A neutral C vacancy in YRh3C (Pm-3m) (40-atom cell, from the pure elements) was studied in MACE-MPA-0 (machine-learned potential), where its defect formation energy equals 0.07 eV.

Within rev-vdW-DF2, a sheet of α-SnSe (Pnma) (1 layer) is found to have an electron affinity of 3.55 eV. In the lab, SnSe (orthorhombic (GeS-type, Pnma)) shows an electron affinity of 4.03 eV ((100) face, photoemission plus optical absorption).